| formula | space group | case | method | result | experiment |
|---|---|---|---|---|---|
| rubidium fluoride | F4̄3m | - | GW (G0W0 from PBE) | calculated energy gap 8.12 eV | RbF (rock salt, Fm-3m): band gap 10.3 eV (mostly low-temperature values) |
| Al₃InN₂P₂ | Pm | - | DFT (PBE) | θD from elastic constants 517.6 K | - |
| C₃NbTaTi | P3̄m1 | P3̄m1 ordered phase, 33% dissimilar pairs | DFT (PBEsol) | mean atomic volume 10.6 Å3/atom | - |
| 4H-Ge | P63/mmc | - | vdW-DF-C09 | mean atomic volume 23.7 Å3/atom | Ge (Fd-3m): volume 22.64 Å³/atom (298 K, diffraction) |